1. Ga3BN2P2 [P-4m2]: LDA V/N 13 Å3/atom
2. beta-Al2TiO5 [Cmcm, no. 63], +1.2% uniaxial strain along [010]: MACE-MPA-0 (machine-learned potential) V/N 11 Å3/atom
3. Ba1 Bi1 F1 Mg1 [P4/nmm, no. 129], -1% biaxial strain in the (001) plane: GGA-PBEsol V/N 26 Å3/atom
4. In5P3AsSb [R3m]: GFN1-xTB (tight binding) V/N 28 Å3/atom
5. Mg1 Se2 [C2/m, no. 12]: SCAN+rVV10 V/N 24 Å3/atom
6. TiSnS2Se2 [Pm], at 6 GPa: rVV10 V/N 21 Å3/atom
7. In2 Ni1 [Fm-3m, no. 225], -1% biaxial strain in the (001) plane: r²SCAN V/N 19 Å3/atom
8. Ca1 O4 S1 [I4_1/amd, no. 141]: SG4 V/N 12 Å3/atom; vs experiment: Ca1 O4 S1 (Cmcm): volume 12.73 Å³/atom (diffraction)